DFT results

Within GGA-PBEsol, spinel Al₂CdO₄ (space group Fd3̄m, cubic) (remark: doubtful: it includes the strain energy of another functional's geometry) is found to have a formation energy of -2.5 eV per atom. Measurements on Al2CdO4 (Fd-3m) find a formation enthalpy of -1917 kJ/mol (298 K, Kubaschewski's thermochemical tables). triclinic Ge₂SnSiO₈ (space group P1, triclinic) was studied in LDA, where its formation energy equals -2.0 eV per atom. A sheet of PdNb2S6 (space group C2/m) (1 layer) was studied in LDA (remark: doubtful: it includes the strain energy of another functional's geometry), where its formation energy equals -0.9 eV per atom. rhombohedral Ti₂Te₂P (space group R3̄m, rhombohedral) was studied in PBE+D3(BJ), where its formation energy equals -1.0 eV per atom. trigonal BiSnCuAu (space group P3m1, trigonal) was studied in PET-MAD-S 1.6 (machine-learned potential), where its formation energy equals 0.0 eV per atom. wurtzite GaN (space group P6₃mc, hexagonal) was studied in PBEsol+D3, where its formation energy equals -0.6 eV per atom. Measurements on it find a formation enthalpy of -37.7 kcal/mol (standard heat of formation extracted from N2 equilibrium pressure curve, equilibrium N2 pressure). Within MACE-MPA-0 (machine-learned potential), rhombohedral SnHfZn₂O₆ (space group R3, rhombohedral) is found to have a formation energy of -2.2 eV per atom. Within r2SCAN+rVV10, an atomically thin sheet of monoclinic SnTaSe₄ (space group P2/m, monoclinic) (1-layer slab) (remark: doubtful: it includes the strain energy of another functional's geometry) is found to have a formation energy of -0.6 eV per atom. Within GGA-PBE, orthorhombic NiPdGe₂ (space group Pmn2₁, orthorhombic) (remark: doubtful: it includes the strain energy of another functional's geometry) is found to have a formation energy of -0.3 eV per atom. InBi (space group P4/nmm) was studied in GGA-PBE, where its formation energy equals 0.0 eV per atom. Within GGA-PBEsol, monoclinic Sr₃Ba₃KRb (space group Pm, monoclinic) is found to have a formation energy of 0.1 eV per atom. tetragonal ordered AuBr₀.₅Cl₀.₅ (space group I4₁md, tetragonal) was studied in GGA-PBE, where its formation energy equals -0.2 eV per atom. monoclinic SnCs₂BrCl₂I₃ (space group Cm, monoclinic) was studied in GGA-PBE, where its formation energy equals -1.3 eV per atom. Within GGA-PBE, monoclinic PdRuGe₂ (space group P2₁, monoclinic) (remark: doubtful: it includes the strain energy of another functional's geometry) is found to have a formation energy of -0.2 eV per atom. Within LDA, rhombohedral SnZnMgGeO₆ (space group R3, rhombohedral) is found to have a formation energy of -2.1 eV per atom. monoclinic TaPO (space group P2₁/c, monoclinic) was studied in SevenNet-0 (machine-learned potential), where its formation energy equals -1.4 eV per atom. Within PET-OMat-S (machine-learned potential), tetragonal PbPd₂Lu₂ (space group P4/mbm, tetragonal) is found to have a formation energy of -0.8 eV per atom. TiTaRu2 (space group P4/mmm) was studied in GGA-PBEsol, where its formation energy equals -0.5 eV per atom. Within rSCAN, trigonal GaAl₂In₃N₆ (space group P31m, trigonal) (remark: doubtful: it includes the strain energy of another functional's geometry) is found to have a formation energy of -0.6 eV per atom. Within GGA-PBE, monoclinic ordered Ta₁.₅Nb₀.₅O₅ (space group Pm, monoclinic) is found to have a formation energy of -2.8 eV per atom. Within GGA-PBEsol, LaTaO4 (space group C2/c) is found to have a formation energy of -3.3 eV per atom. orthorhombic ordered RuP₀.₅As₀.₅ (space group Pmn2₁, orthorhombic) was studied in GGA-PBEsol, where its formation energy equals -0.4 eV per atom. tetragonal KHF₂ (space group I4/mcm, tetragonal) was studied in r²SCAN (remark: doubtful: it includes the strain energy of another functional's geometry), where its formation energy equals -2.4 eV per atom. Experimentally, KHF2 (I4/mcm) has a formation enthalpy of -930.9 kJ/mol, or -2.412 eV/atom (tetragonal, 298 K). Within r²SCAN, rhombohedral InScO₃ (space group R3c, rhombohedral) (remark: doubtful: it includes the strain energy of another functional's geometry) is found to have a formation energy of -2.8 eV per atom.